With r²SCAN, we obtain for TiTaB₄ (titanium tantalum boride) (P6/mmm) a volume per atom of 8.8 Å³/atom.

Calculations on K₃Cr₄F₁₂ (potassium chromium fluoride) (Pmm2) with r2SCAN+U yield a volume per atom of 14.4 Å³/atom.

With r²SCAN, we obtain for Ti₂W₅Ru intermetallic (P4/mmm) a volume per atom of 15.6 Å³/atom.

With GGA-PBE, we obtain for HfTaCo intermetallic (Fddd) a volume per atom of 16.6 Å³/atom.

Calculations on Ti₂Co intermetallic (I4/mmm) with GGA-PBE yield a volume per atom of 14.4 Å³/atom. In the lab, Ti2Co (Fd-3m) shows a volume of 12.70 Å³/atom (diffraction).

With r²SCAN, we obtain for Li₃Tl intermetallic (Pm-3m) a volume per atom of 19.0 Å³/atom. In the lab, Li3Tl (Fm-3m) shows a volume of 18.55 Å³/atom (diffraction).

Calculations on Y2Ni2In (Immm) with r²SCAN yield a volume per atom of 19.9 Å³/atom.

With GGA-PBE, we obtain for Sc₃Si (scandium silicide) (Cmcm) a volume per atom of 21.8 Å³/atom.

With r2SCAN+rVV10, we obtain for BaThBr₆ (barium thorium bromide) (C2/m) a volume per atom of 33.7 Å³/atom.

Calculations on F12 Lu3 Sb1 (Pm) with r²SCAN yield a volume per atom of 12.3 Å³/atom.

With r2SCAN+rVV10, we obtain for As1 Ba2 F1 (I-42d) a volume per atom of 30.5 Å³/atom.

Calculations on Cs2OsO4 (Amm2) with r²SCAN yield a volume per atom of 20.2 Å³/atom.

With HSE, we obtain for Ba2PbHfO6 (R-3) a volume per atom of 15.0 Å³/atom.

Calculations on Al1 Cd1 Ge1 N3 (P2₁) with HSEsol yield a volume per atom of 11.8 Å³/atom.

With r²SCAN, we obtain for CsCl-type ZrPt a volume per atom of 18.7 Å³/atom. In the lab, ZrPt (Pm-3m) shows a volume of 18.13 Å³/atom (diffraction).

Calculations on Ru2Be (Fddd) with DFT-LDA yield a volume per atom of 11.1 Å³/atom.